DFT results

Q: What does DFT (PBE) give for MnFe2Co (space group R-3m) (+1% uniaxial strain along [11-20]) (remark: doubtful)?
A: The c-axis length is 24.43 Å, the density is 8.491 g cm⁻³, the average nearest-neighbor distance is 2.489 Å, the shortest Co–neighbor distance in the first coordination shell is 2.492 Å, the longest center-to-vertex distance in the Co coordination polyhedron is 2.519 Å and the mean transverse strain ε_trans is -0.257 %.

Task: estimate the DFT (PBEsol) result for Br3 Cl3 K2 Te1 (space group R3m, rhombohedral).
Answer: frequency of the lowest Γ-point optical mode (negative values denote imaginary frequencies) -42.96 cm⁻¹

Q: What does PET-MAD-S 1.6 (machine-learned potential) give for Au5Bi (space group R32) (+0.8% uniaxial strain along [1-100]) (remark: doubtful: it relaxed to a cell whose proportions differ from the given one's by over 8%)?
A: The strain energy per atom is 0.124 meV atom⁻¹ and the longitudinal stress in uniaxial tension (+) or compression (−) is 0.224 GPa.

Task: estimate the rev-vdW-DF2 result for h-BN (space group P63/mmc) (+3% biaxial strain in the (0001) plane).
Answer: cell volume per atom 9.5 Å³/atom
In the lab, unstrained BN (P63/mmc) shows a volume of 9.04 Å³/atom (diffraction).

Q: What does DFT (PBE) give for ordered Si₀.₅Ge₀.₅C₇ (space group Imm2, orthorhombic) (+3% biaxial strain in the (001) plane, other dimensions held)?
A: The mean in-plane stress σ_∥ (positive = tensile) is 21.26 GPa.

Q: What does PBE0@PBE give for Al2 Ga1 P3 (space group Imm2, orthorhombic)?
A: The calculated smallest direct gap is 3.270 eV.

Task: estimate the PBE0@PBE result for Hf1 O8 Si2 Sn1 (space group Immm, orthorhombic).
Answer: calculated bandgap 5.18 eV

Task: estimate the RPBE result for Ni8Ge3Si (space group Imm2) (at 3 GPa).
Answer: DOS near E_F (about ±0.4 eV) 0.529 states/eV per atom

Q: What does DFT-LDA give for cubic perovskite CaSnO3 (space group Pm-3m)?
A: The polycrystalline Poisson's ratio ν (Hill average) is 0.276, the longitudinal sound speed in the polycrystalline material is 7.421 km s⁻¹, the transverse elastic wave velocity in the polycrystal is 4.128 km s⁻¹ and the elastic Debye temperature θ_D is 589.6 K.
In experiments on CaSnO3 (orthorhombic, Pnma), the longitudinal speed of sound is 6.97 km/s (polycrystal) and the transverse speed of sound is 4.02 km/s (polycrystal).

Q: What does MACE-MPA-0 (machine-learned potential) give for ordered PtIrGe₀.₅Si₁.₅ (space group Pm, monoclinic) (remark: without LO-TO splitting)?
A: The top zone-centre optical mode is 391 cm⁻¹.

Q: What does r2SCAN meta-GGA give for an ultrathin sheet of ordered Ga₂Se₁.₅Te₁.₅?
A: The heat of formation is -0.39 eV/atom.

Q: What does PET-OMAD-S (machine-learned potential) give for C1 In2 S1 (space group P3m1, trigonal)?
A: The heat of formation is 0.26 eV/atom.